Simulation summary

1. tetragonal As$_{4}$Ce$_{2}$Zn in #115: r²SCAN+rVV10 (remark: the magnetic order is undecided) net magnetization 0.00 μB per atom
2. Sr3Al2P4 in C2/c: r²SCAN's bands fitted to HSE06's (with spin-orbit coupling) HSE06 band gap of the underlying bands, including spin–orbit coupling 1.95 eV
3. monoclinic SiSr$_{2}$Zn in #11: DFT (r2SCAN) ΔE$_{f}$ -0.40 eV/atom
4. CdI2-type GeI2 in P-3m1, gap: HSE06: r²SCAN with the gap of HSE06, with independent particles max. principal optical refractive index extrapolated to zero photon energy 2.92, single-oscillator energy E$_{0}$ 4.4 eV
5. trigonal CBTS in #152: r²SCAN+rVV10 density ρ 4.66 g/cm³, E$_{compound}$ − E$_{competing}$ phases -9 meV/atom, energy of cohesion 4.26 eV/atom [lab value: BaCu2SnS4 (trigonal, P31): density 4.532 g/cm³ (directly measured density)]
6. LiSb3O8 in P21/c: DFT (r2SCAN) density ρ 6.22 g/cm³, E$_{compound}$ − E$_{competing}$ phases 22 meV/atom, energy of cohesion 4.30 eV/atom
7. TiNb3Al2C2 in P3m1: DFT (r2SCAN) spectral width of the hyperbolic region 0.00 eV, CIELAB chroma 4, lightness in CIE L*a*b* colour space 72, a* (+ red, − green) 3, color coordinate b* -2, smallest eigenvalue of the plasma frequency tensor 1.92 eV
8. Bi4Ru6O19 in P1: DFT (r2SCAN) density ρ 8.00 g/cm³, E$_{compound}$ − E$_{competing}$ phases 77 meV/atom, energy of cohesion 4.62 eV/atom
9. tetragonal AlCuMg$_{2}$Se$_{4}$ in #121: DFT (r2SCAN) ΔE$_{f}$ -1.10 eV/atom
10. trigonal CsK$_{2}$O$_{8}$P$_{2}$Sc in #164: DFT (r2SCAN) density ρ 3.59 g/cm³, E$_{compound}$ − E$_{competing}$ phases -12 meV/atom, energy of cohesion 5.34 eV/atom
11. tetragonal BFe$_{5}$Ge$_{2}$ in #140, double counting: fixed, kelvin: 600, wavelength: 633: r²SCAN+DMFT at 600 K with a fixed double counting, paramagnetic, from the conductivity under 0.5 eV DMFT plasma frequency from the optical conductivity below 0.5 eV 4.12 eV
12. hexagonal Ge$_{6}$Mn$_{6}$Sc in #191: DFT (r2SCAN) largest atomic magnetic moment 2.42 μ_B, spontaneous magnetization 0.00 T, abs(P(E$_{F}$)) 0.00 %, E(lowest non-FM order) − E(FM) -15 meV per magnetic atom [lab value: ordered moment 2.12 μB (for Mn, at 1.5 K, by neutron diffraction, on a powder)]
13. tetragonal silver zinc tin sulfide in #121: DFT (r2SCAN) lattice contribution to the thermal conductivity at 300 K, maximized over direction (Boltzmann equation, r2SCAN functional) 1.59 W m-1 K-1
14. Zn5TeSe4 in I-4, temperature: 300: Boltzmann equation in r²SCAN Tr(κ$_{L}$)/3 at 300 K from DFT (r2SCAN) and the Boltzmann transport equation 12.58 W m-1 K-1, lattice thermal conductivity along the least conductive direction at 300 K (r2SCAN) 12.1 W m-1 K-1, max-to-min anisotropy ratio of the phonon thermal conductivity at 300 K from r²SCAN BTE calculations 1.07, average phonon broadening relative to mode frequency at 300 K from the BTE with the r2SCAN functional 0.95 %, fraction of the phonon thermal conductivity carried by interband tunneling at 300 K (r2SCAN BTE) 1.39 %
15. tetragonal Ga$_{2}$Se$_{2}$Te in #109, (110) surface: r²SCAN+rVV10 ionisation energy 5.63 eV
16. Cd4Te3Se in P-43m: r²SCAN+rVV10 density ρ 5.74 g/cm³, E$_{compound}$ − E$_{competing}$ phases 11 meV/atom, energy of cohesion 2.50 eV/atom
17. orthorhombic lithium chromate(V) in #31: r²SCAN+U G 35 GPa, Young's modulus 89 GPa
18. rhombohedral CNZr$_{2}$ in #166: DFT (r2SCAN) relative spread of the superconducting gap over the Fermi surface (r2SCAN, with any SOC correction) 31 %, clean-limit London penetration depth (r2SCAN, with any spin-orbit correction) 37 nm, ξ$_{0}$ (clean limit, r2SCAN + any SOC correction) 354 nm, λ⟨ω²⟩ (r2SCAN, with any SOC correction) 1074 meV², logarithmic average phonon frequency ω$_{log}$ in r2SCAN, including any spin-orbit correction 38.2 meV
19. Li2CeN2 in P-3m1, (10-13) surface: DFT (r2SCAN) E$_{surf}$ 0.91 J/m²
20. SrLaMnTaO6 in Pc: r²SCAN+U net magnetization 0.00 μB per atom
21. GaTi3N2 in P63/mmc: r²SCAN with the coupling to phonons Sommerfeld coefficient γ (r2SCAN, SOC-corrected where applicable) 12.27 mJ/(mol K²)
22. orthorhombic Ca$_{2}$Ga$_{2}$Si$_{2}$Sr in #71, pair: Ga Si: a learned potential, in random cells that it relaxed and DFT didn't ordering energy ΔE$_{ord}$ from a machine-learned interatomic potential, in cells optimised with that potential and not with DFT 34 meV/atom
23. monoclinic MoN$_{4}$Sc$_{3}$ in #13: Boltzmann equation in the hybrid HSE06 (remark: without scattering by spins) highest-to-lowest directional ratio of lattice thermal conductivity κ$_{l}$ at 300 K obtained by solving the BTE with HSE06 1.61, HSE06-BTE phonon thermal conductivity at 300 K, minimised over all directions 7.94 W m-1 K-1, average lattice thermal conductivity at 300 K from the Boltzmann transport equation (HSE06) 10.49 W m-1 K-1
24. orthorhombic Au$_{3}$SbSr$_{2}$ in #69: DFT (r2SCAN) ΔE$_{f}$ -0.86 eV/atom